Computed values

| Compound | Space group | System | Theory | Remark | Result | observed |
|---|---|---|---|---|---|---|
| C5Si3 | Pm | - | DFT (r2SCAN) | - | ρ 3.252 g/cc; mean NN distance 1.734 Å; a-axis length 4.855 Å; lattice parameter b 2.952 Å; unit-cell edge length c 5.140 Å; lattice angle β of the conventional cell 90.09 degrees | - |
| MnSr2O3 | Immm | [010] axis strained uniaxially by +0.5% | MS1 | - | total magnetic moment per atom 0.54 Bohr magnetons per atom | - |
| SnAgLi2 | Fm-3m | same cell size and shape as Rh2AgSn | DFT-PBEsol | doubtful: two programs disagree under PBEsol | ρ(300 K) 12.8 uOhm cm | - |
| AuSc2Ga | Fm-3m | - | DFT (r2SCAN) | - | ρ 7.698 g/cc; mean NN distance 2.923 Å; a-axis length 6.751 Å; average distance from the Ga site to its 8 nearest neighbors 2.923 Å | - |
| AlIn4CuTe8 | P-42m | - | DFT (LDA) | - | enthalpy of formation -0.30 eV atom⁻¹ | - |
| Rb2Ga2SiGe | P-6m2 | +1% biaxial strain in the (0001) plane | MACE-MPA-0 (machine-learned potential) | - | lowest zone-centre optic mode frequency (negative when imaginary) 44.92 cm-1 | - |
| Li5NBr2 | Immm | at 4 gigapascals | DFT-PBEsol | - | theoretical electronic band gap 2.44 eV | - |
| Nb2ZrSi2 | P4/mbm | - | r2SCAN+SOC | - | enthalpy of formation -0.79 eV atom⁻¹ | - |
| Ga2CuAsS2 | I-4m2 | - | AFQMC | - | cohesive energy 3.693 eV atom⁻¹ | - |
| GeZr3C3Sn | Amm2 | - | hybrid DFT (HSE06) | - | theoretical electronic band gap 0.00 eV | - |
| Ag2SnGeBr6 | R3 | - | MACE-MPA-0+D3(BJ) (machine-learned potential) | - | volume 29.3 Å³ per atom | - |
| ScSbO4 | I4_1/a | - | HISS | - | lowest zone-centre optic mode frequency (negative when imaginary) -66.78 cm-1 | - |
| CuCaAsN | P4/nmm | - | PET-OMat-S (machine-learned potential) | - | volume 16.1 Å³ per atom | - |
| Hf2SnS4Se2 | P-3m1 | +1.8% shear strain between [0001] and [1-100] | HSE06+D3 | - | theoretical electronic band gap 1.23 eV | - |
| SnPb2S2Te | P-3m1 | - | DFT (r2SCAN) | - | enthalpy of formation -0.50 eV atom⁻¹ | - |
| Sn4Ag | I4/mmm | - | WC | doubtful | density of states N(E) averaged over approximately EF ± 0.2 eV 0.482 states/eV per atom | - |
| Cu3RhTi4 | P4mm | - | DFT (r2SCAN) | - | volume 14.4 Å³ per atom | - |
| ZnGaNi2 | P6_3/mmc | - | HISS | - | theoretical electronic band gap 0.00 eV | - |
| HgRh2Nb | I4/mmm | +2% isotropic strain within the (001) plane | SevenNet-l3i5 (machine-learned potential) | doubtful: it relaxed to a cell whose proportions differ from the given one's by over 8% | strain energy Es 0.840 meV per atom; mean in-plane stress (negative in compression) 0.261 GPa | - |
| vacancy-ordered double perovskite ZrCs2Br6 | - | - | DFT-PBEsol | doubtful | conduction-band effective mass 1.48 m0 | - |
| InKRb2Br4 | P2/m | ε = +2% along [001], all other strain components zero | WC | - | strain energy Es 1.148 meV per atom; longitudinal stress in uniaxial tension (+) or compression (−) 0.471 GPa | - |
| Ga2AgZr | P4/mmm | -1.5% isotropic strain within the (001) plane | DFT-PBEsol | - | lowest zone-centre optic mode frequency (negative when imaginary) 93.58 cm-1 | - |
| VHfF6 | Fm-3m | - | DFT-PBEsol | - | total magnetic moment per atom 0.38 Bohr magnetons per atom | - |
| In3GaAs3Sb | Cm | - | PET-OMat-S (machine-learned potential) | - | enthalpy of formation -0.22 eV atom⁻¹ | - |
| TiSrO3 | P2_1/m | - | DFT-PBEsol | - | static relative permittivity 10.1 | TiSrO3 (Pm-3m): static permittivity = 300 (microwave) |
| 1T-SnS2 | - | - | r2SCAN+D3(BJ) | - | a-axis length 3.658 Å; unit-cell edge length c 5.945 Å; ρ 4.407 g/cc; mean NN distance 2.569 Å; min. Sn–1NN distance 2.569 Å; largest Sn–ligand distance in the first coordination shell 2.569 Å | a = 3.649 Å (powder X-ray diffraction), density = 4.5 g/cm³ (288 to 298 K) |
| TiTaC | Cm | - | DFT (r2SCAN) | - | enthalpy of formation -0.68 eV atom⁻¹ | - |
| Pb2BeMgP2As2 | P1 | - | DFT-PBEsol | - | compression modulus 56 GPa | - |
| Pt8Zr | I4/mmm | - | HSE03 | - | theoretical electronic band gap 0.00 eV | - |
| ordered VW0.5Mo0.5 | Fm-3m | same cell size and shape as Ta2WMo | PET-MAD-S 1.6 (machine-learned potential) | - | lowest zone-centre optic mode frequency (negative when imaginary) 129.5 cm-1 | - |
| Al2InP2Sb | I-4m2 | at 4 gigapascals | DFT (r2SCAN) | - | a-axis length 4.060 Å; unit-cell edge length c 17.28 Å; ρ 4.110 g/cc; mean NN distance 2.434 Å; min. In–1NN distance 2.519 Å; largest In–ligand distance in the first coordination shell 2.519 Å | - |
| CsSiSe3 | P-1 | - | HISS+SOC | without LO-TO splitting | ω_max(Γ) 517 cm-1 | - |